1. BaCaTi2O6 (space group R3): r2SCAN volume 12.2 Å³ per atom
2. TiRh (space group Pnma): r2SCAN volume 15.2 Å³ per atom [experiment: TiRh (P4/mmm): volume = 14.60 Å³/atom (diffraction)]